Within GGA-PBEsol, NaNbS2 [P63/mmc] is found to have a density ρ of 4.279 g/cc, an average nearest-neighbour interatomic distance of 2.562 Å, an a of 3.374 Å, a lattice parameter c of 14.17 Å and an average distance from the S site to its 6 nearest neighbors of 2.639 Å. Measurements on it find a = 3.366, c = 14.52 Å (diffraction).